Calculated properties

formula; space group; system; observed; theory; average volume per atom [Å^3/atom]
tetragonal ordered Cd0.5Hg0.5O; P4/mmm; ε_biax = +0.8% in the (001) plane; unstrained Cd0.5Hg0.5O (C2/m): volume = 15.04 Å³/atom (diffraction); PBE; 14.3
hexagonal ordered Sn0.5Si0.5O2; P63mc; -; -; SevenNet-0 (machine-learned potential); 22.8
trigonal WMo3Se6Te2; P3m1; -; -; rev-vdW-DF2; 21.7
rhombohedral hafnium tantalum carbide Hf2Ta3C5; R-3m; [1-100] axis strained uniaxially by -0.5%; -; RPBE; 11.8
tetragonal Ba2ScGaO4F2; I4/mmm; -; -; WC; 13.6
monoclinic H4MgCdO4; C2/m; -; -; PBE+D3(BJ); 9.0
orthorhombic potassium copper arsenide K2CuAs; Cmcm; -; -; PBE; 28.8
orthorhombic TaV2CN2; Amm2; -; -; PBE; 9.7
trigonal ordered Ge0.125Si0.875C; P3m1; -; -; SevenNet-0 (machine-learned potential); 10.7
ferruccite (NaBF4); Cmcm; -1% biaxial strain in the (001) plane; unstrained NaBF4 (Cmcm): volume = 12.11 Å³/atom (diffraction); LDA; 10.4
trigonal MoVS2Se2; P3m1; ε_biax = -3% in the (0001) plane; -; PBE+D3(BJ); 17.3
rhombohedral intermetallic Ho2Mn5Rh6Co6; R3m; -; -; PBE; 14.0